First-principles data

r²SCAN+U gives a neutral O vacancy in triclinic CuWO4 [P-1] a total magnetic moment change ΔM upon vacancy formation of 0.67 Bohr magnetons.
r2SCAN meta-GGA predicts that the Co(i) defect in CuGa5O8 [F-43m, #216] (remark: with the framework broken) has an interstitial cobalt binding energy of -3.23 eV.
r2SCAN meta-GGA gives InOsO4 [P21/c] a site magnetic moment (max.) of 1.20 Bohr magnetons, a magnetization of 0.00 T and an E(lowest non-FM order) − E(FM) of -182 meV per magnetic atom.
r²SCAN+rVV10 predicts that melilite-type Sr2ZnGe2O7 has a calculated bandgap of 3.73 eV. Experiment gives it a band gap of 4.31 eV (powder, 295 K, diffuse reflectance).
r2SCAN meta-GGA predicts that a (0 0 1) slab of Ti5O2 [C2/c, #15] has a surface energy per unit area of 2.22 J m⁻².
r2SCAN meta-GGA predicts that C15 CaIr2 [Fd-3m, #227] has a root-mean-square Fermi speed ⟨v_F²⟩^(1/2) of 4.08 10⁵ m/s, a plasma energy along the a direction of 3.76 eV, an ωp (E ∥ b) of 3.76 eV and a plasma energy along the c direction of 3.76 eV.
r²SCAN+rVV10 predicts that Sr3Ag2Au3 [Cmcm, #63] has an elongation of the equilibrium crystal shape of 1.07, a flatness of the equilibrium crystal habit of 1.05, an area fraction of the dominant facet family in the Wulff shape of 28 %, an average surface energy γ_avg of the Wulff particle of 0.823 J m⁻², a formation energy E_f of 5 nm NPs of -0.418 eV per atom and a particle sphericity from the Wulff construction of 0.95.
r²SCAN+U gives Ca7CuNi12O32 [Cm, #8] (remark: the magnetic order is undecided) a total magnetic moment per atom of 0.02 μ_B/atom.
RPBE gives a (1 1 1) slab of Pd7Ge [Fm-3m, #225] a surface energy per unit area of 0.99 J m⁻².
vdW-DF-cx predicts that Ge2As2Te5 [P-3m1] has a ρ_calc of 6.44 g cm⁻³ and an energy relative to competing phases of 4 meV/atom. In the lab, it shows a density of 6.3 g/cm³ (trigonal, X-ray density).
r²SCAN+rVV10 gives a (1 1 0) slab of Ge3Se4 [C2/m, #12] a surface energy per unit area of 0.31 J m⁻².
r²SCAN+rVV10 gives α-Al an atomic volume of 15.9 Å^3/atom. Measurements on Al (Fm-3m) find a volume of 16.41 Å³/atom (diffraction).
r2SCAN meta-GGA gives Sr8Pa3RuF44 [P1, #1] an enthalpy of formation of -3.30 eV per atom.
r2SCAN meta-GGA gives CaAs2P [P-1, #2] a ρ_calc of 4.09 g cm⁻³, a crystal binding energy relative to isolated atoms of 3.50 eV per atom and a DOS at EF of 0.006 per eV per atom.
r²SCAN+rVV10 predicts that Y5P4S [I4/m, #87] (remark: 100% if the elements aren't told apart) has an area fraction of the dominant facet family in the Wulff shape of 67 %.
the study of a defect in DD-RSH-CAM (with r²SCAN+rVV10's lattice and size correction) gives the O(i) defect in Ca4Bi2O [I4/mmm, #139] an acceptor charge transition level (CTL) of the defect above EV in DD-RSH-CAM of 0.63 eV and a DD-RSH-CAM depth of the defect's deepest level from the nearer band edge of 0.63 eV.